When CdHgOSe(100) (Pca2₁) (film 6.7 angstroms in thickness) is calculated with PBEsol, the calculated smallest direct gap is 0.811 eV.
We ran HISS on ZrNbNO₃(100) (P2₁) (film 10.0 angstroms in thickness) and found that its calculated smallest direct gap is 4.532 eV.
When IrAsTe(001) (P2₁/c) (film 15.5 angstroms in thickness) is calculated with LAK, the calculated smallest direct gap is 0.617 eV.
Experiment gives CdI2 (P63mc) a smallest direct gap of 3.8 eV (at an unstated temperature, by optical reflectivity, on a single crystal). We ran HSE06+D3 on an atomically thin sheet of CdI₂ (P3̄m1) (2-layer slab) and found that its calculated smallest direct gap is 3.558 eV.
When PbCdOCl₂(010) (P2₁/c) (film 12.0 angstroms in thickness) is calculated with HSEsol, the calculated smallest direct gap is 4.486 eV.
When the (010) surface of AgMnO4 (P21/c) (4.2 Å film) is calculated with HSE12s, the calculated smallest direct gap is 2.359 eV.
When LaInPo₂(110) (Amm2) (film 9.7 angstroms in thickness) is calculated with HSE06, the calculated smallest direct gap is 0.838 eV.
We ran HSE06 on the (100) surface of La2TaN3O (Immm) (9.9 Å film) and found that its calculated smallest direct gap is 1.754 eV.
When Sr₃P₂(101̄0) (P3̄m1) (film 8.8 angstroms in thickness) is calculated with HISS+SOC, the calculated smallest direct gap is 0.480 eV.
We ran HSE06 on LiLa₂O₃H(010) (Immm) (film 7.5 angstroms in thickness) and found that its calculated smallest direct gap is 3.935 eV.
When fergusonite LuNbO₄ is calculated with HSE06, the calculated smallest direct gap is 5.420 eV.
When SrCaO₄(010) (C2/m) (film 9.5 angstroms in thickness) is calculated with HSE06, the calculated smallest direct gap is 3.873 eV.